First-principles data

Compound  Space group  Case  Method  Remark  Result  lab value
Rb2TiWN4  I-4  -1% biaxial strain in the (001) plane  PBEsol+DMFT  -  maximum dynamically screened moment of a d shell in the paramagnetic state 0.033 μ_B; largest instantaneous d-electron local moment 1.334 μ_B  -
CaCu5-type GdCo5  -  -  GGA-PBEsol  not the ground state  atomic volume 13.2 Å³ per atom  volume = 14.12 Å³/atom (diffraction)
KHCl2  I4/mcm, tetragonal  -  LDA  doubtful: it includes the strain energy of another functional's geometry  energy relative to the P21/m phase -62.61 meV atom⁻¹  -
B4NPAs2  P-4m2, tetragonal  -  GGA-PBEsol  -  atomic volume 11.0 Å³ per atom  -
ScC3O6H3  R3m  -  LDA  doubtful  reciprocal of the direction-averaged inverse hole effective mass 1.470 m_0  -
Ta2MoCo6Al3  P4/mmm, tetragonal  -  MACE-MPA-0 (machine-learned potential)  -  Voigt–Reuss–Hill shear modulus 87.87 GPa; Young's modulus E in the Hill approximation 232.2 GPa; elastic modulus C11 322.9 GPa; elastic modulus C12 134.3 GPa; elastic modulus C13 179.4 GPa; elastic modulus C33 321.7 GPa  -
CsSrBi  P4/nmm, tetragonal  P = 1 GPa  HSE  -  strong-absorption edge at α = 10 × 10⁴ cm⁻¹ 2.339 eV; power reflection coefficient at 589 nm 26.91 %; 589 nm refractive index 3.144; Im(ñ) at 589 nm 0.182; 193 nm refractive index 1.110; Im(ñ) at 193 nm 1.195  -
Zr2InN  P63/mmc  -0.5% uniaxial strain along [0001]  GGA-PBEsol  -  DOS near EF (about ±0.2 eV) 0.411 states/eV per atom; energy difference ΔE with respect to the unstrained lattice 0.198 meV atom⁻¹; uniaxial tensile stress (negative in compression) -0.852 GPa  -